First-principles data

Fe (Fm-3m) by CHGNet 0.3.0 (machine-learned potential) -> C11 31.18 GPa, C12 52.72 GPa, C44 67.38 GPa
Mg$_2$CdO$_3$ (P3m1, #156) by PBE0@PBE -> calculated E$_{gap}$ 3.08 eV
Zr$_2$HfS$_5$Se (P3m1, #156) by PBE+D3(BJ) -> E$_f$ -1.64 eV atom⁻¹
MoVTe$_4$ (P-6m2, #187) by LDA (remark: doubtful: it includes the strain energy of another functional's geometry) -> E$_f$ -0.29 eV atom⁻¹
Zr$_3$GeO$_8$ (Amm2, #38) by GW (G0W0 from PBE) -> calculated lowest direct bandgap 4.339 eV
Al$_2$SeS (P-6m2, #187) by r2SCAN+D3(BJ) -> CBM effective mass 0.83 m_e
Zn$_2$NiTe$_3$ (Imm2, #44) by PBE -> ρ$_{calc}$ 5.783 g/cc, average nearest-neighbor distance ⟨d$_{NN}$⟩ 2.555 angstrom, a 4.263 angstrom, cell parameter along the b axis 12.94 angstrom, unit-cell parameter c 5.957 angstrom, average distance from the Ni site to its 4 nearest neighbors 2.499 angstrom
Si2GeSn (P3m1), +2.4% biaxial strain in the (10-10) plane, other dimensions held by PBEsol -> D(E) averaged from about 0.2 eV below to about 0.2 eV above E$_F$ 0.042 states/eV per atom
Zr$_2$PbBaO$_6$ (I-42m, #121) by MACE-MPA-0 (machine-learned potential) -> lowest zone-center optical phonon frequency (negative if imaginary) -67.79 cm-1
TiNbMoSi6 (P2) by PBEsol -> D(E) averaged from about 0.2 eV below to about 0.2 eV above E$_F$ 0.337 states/eV per atom
Zn$_2$Cd$_4$S$_3$Se$_3$ (P3m1, #156) by PET-OMAD-S (machine-learned potential) (remark: without LO-TO splitting) -> highest optical phonon frequency at Γ 316 cm-1
BiSbTe$_3$ (P2$_1$/m, #11), +1% biaxial strain in the (001) plane, other dimensions held by LDA (remark: doubtful: the gap is so narrow that the bands may be crossed or inverted) -> calculated E$_{gap}$ 0.07 eV
LiCr3O8 (Pnnm), +2% uniaxial strain along [001], other dimensions held by r²SCAN (remark: not the ground state) -> average nearest-neighbor distance ⟨d$_{NN}$⟩ 1.692 angstrom, smallest first-neighbour distance of chromium 1.572 angstrom, longest Cr bond length in the first coordination shell 1.982 angstrom
rock-salt InN by PBEsol -> a 4.640 angstrom, ρ$_{calc}$ 8.563 g/cc, average nearest-neighbor distance ⟨d$_{NN}$⟩ 2.320 angstrom [lab value: InN (P63mc): density 6.81 g/cm³ (298 K)]
Al$_2$Ga$_4$P$_3$As$_3$ (P3m1, #156) by SevenNet-l3i5 (machine-learned potential) -> bulk modulus B$_0$ 67 GPa
NbHfCN (R3m, #160) by PBEsol -> mean atomic volume 11.3 Å^3/atom
TiHfPb$_2$O$_6$ (Imm2, #44) by PBEsol+U -> calculated E$_{gap}$ 2.67 eV
SrZrO3 (Pnma) by PBE -> mean atomic volume 14.2 Å^3/atom [lab value: volume 13.79 Å³/atom (diffraction)]
BiAgSe$_2$ (P4/mmm, #123) by rSCAN -> D(E) averaged from about 0.2 eV below to about 0.2 eV above E$_F$ 0.242 states/eV per atom
ZnTe by PBEsol -> calculated lowest direct bandgap 1.279 eV [lab value: band gap 2.3 eV (bulk)]
MnMg$_7$ (Fm-3m, #225) by r2SCAN+rVV10 (remark: not the ground state; doubtful: it includes the strain energy of another functional's geometry) -> E$_f$ 0.07 eV atom⁻¹
MoWS$_2$Se$_2$ (P-6m2, #187), +0.5% uniaxial strain along [1-100] by GFN1-xTB (tight binding) (remark: doubtful: it relaxed to a cell whose proportions differ from the given one's by over 8%) -> mean atomic volume 18.2 Å^3/atom
Pt2PdRuGe2Si2 (Pm) by AM05 -> calculated E$_{gap}$ 0.00 eV
Al$_2$AgCuSe$_4$ (I-4, #82), -2% biaxial strain in the (001) plane by PBE0 -> calculated E$_{gap}$ 2.93 eV